Simulation summary

FeCuCaGe₂ (I4̄m2), (001) in-plane biaxial strain of +1.2%; SevenNet-l3i5 (machine-learned potential) (remark: not the ground state); atomic volume: 17.6 Å3/atom
Zr2SOH2Br2 (Pm), +1.2% shear strain between [100] and [010]; HSE06+D3; calculated direct gap E_g,dir: 3.597 eV; median energy of optical transitions: 7.096 eV; elastic strain energy: 0.564 meV per atom; shear stress: 0.859 GPa
IrRhSi2 (P21/m), -1% biaxial strain in the (010) plane; SevenNet-l3i5 (machine-learned potential); elastic strain energy: 1.576 meV per atom; average in-plane stress (σ_xx + σ_yy)/2 (tensile > 0): -1.715 GPa
Ni2CuSn (P4/mmm), on the lattice of Pd2CuSn; r2SCAN+rVV10; calculated band-gap energy: 0.00 eV
ordered Sb₀.₅P₃.₅Al₃ (R3m); DFT (r2SCAN); formation energy from the elements: -0.53 eV atom⁻¹
AuPd₃Ta₄ (Pm), (100) in-plane biaxial strain of +0.5%; DFT (r2SCAN); d_max from Au to its first coordination shell: 2.807 angstrom
SnNb₂Ti (P4₂/mmc); HISS; frequency of the lowest Γ-point optical mode (negative values denote imaginary frequencies): 81.90 cm-1
Fe₄MnV₅ (P4/mmm); PET-OMat-S (machine-learned potential); G_VRH: 69.45 GPa; isotropic Young's modulus in the Voigt–Reuss–Hill (VRH) scheme: 187.3 GPa; C11: 285.7 GPa; C12: 165.4 GPa; C13: 169.8 GPa; C33: 276.8 GPa
Ni₂MgCl₆ (C2/m); rVV10 (remark: without LO-TO splitting); highest optical phonon frequency at Γ: 325 cm-1
MoIn₆O₁₂ (R3̄); PET-OMat-S (machine-learned potential); C44: 68.70 GPa; Hill-averaged Poisson ratio: 0.321; aggregate compressional wave velocity V_P: 5.811 km/s; aggregate shear-wave velocity V_S: 2.982 km/s; Debye temperature from elastic constants: 425.4 K
titanium diboride (TiB₂) (P6/mmm), at the lattice parameters of InB₂; hybrid DFT (HSE06); calculated band-gap energy: 0.00 eV [expt.: unstrained TiB2 (phase not stated): band gap 0 eV (a metal, no gap)]
HfLa₂MgO₆ (R3̄); DFT (PBEsol) (remark: without LO-TO splitting); highest optical phonon frequency at Γ: 715 cm-1
AgMoCl₆ (R3̄), +2% axial strain along [11̄00] at fixed cross-section; PBEsol+DMFT; calculated band-gap energy: 0.00 eV
Ba₄SrCdN₂Bi₂ (Cmmm); hybrid DFT (HSE06); formation energy from the elements: -0.78 eV atom⁻¹
TaAsTe (P4/nmm); MACE-MPA-0 (machine-learned potential); atomic volume: 23.9 Å3/atom
InPt₃ (I4/mmm), ε_[110] = +0.8%, uniaxial; HSE03; atomic volume: 16.3 Å3/atom [expt.: unstrained InPt3 (Pm-3m): volume 15.86 Å³/atom (diffraction)]